Simulation summary

tetragonal PbBi2V2MoO12 in No. 81; HSE06; calculated minimum vertical gap between the valence and conduction bands: 3.16 eV
tetragonal BaLaPd4GeSi3 in No. 127; r²SCAN; D_calc: 7.16 g cm⁻³; cohesive energy: 4.83 eV atom⁻¹; total density of states (TDOS) at E_F: 0.397 per eV per atom
tetragonal BaMn4FeGe2Sb in No. 99; r²SCAN; surface energy γ of the lowest-energy face in its most stable termination: 0.96 J m-2; WF of the most easily formed facet in its most stable termination: 2.84 eV
Nb2O5 in Pmmn, (001) surface; r²SCAN; surface energy per unit area: 0.65 J m-2
monoclinic Bi2In4S9(201) surface in No. 11; r2SCAN+rVV10 (remark: perhaps lowered by a distortion); surface energy per unit area: 0.53 J m-2
Sc2SeS2 in Immm, Mg on Sc's site; derived from HSE06, and from the study of a defect (r2SCAN, against HSE06's band edges, with one trapped carrier's self-interaction removed); ΔE between dopant acceptor level E_A and nearest band edge: 0.23 eV
tetragonal Ni2CuAl in No. 139; r²SCAN; E_f: -0.38 eV atom⁻¹ [experiment: Ni2CuAl (alloy, Pm-3m): formation enthalpy -155.6 kJ/mol (high-temperature direct reaction calorimetry)]
Ta3Au in R-3m, (13-41) surface; r²SCAN; work function φ: 4.25 eV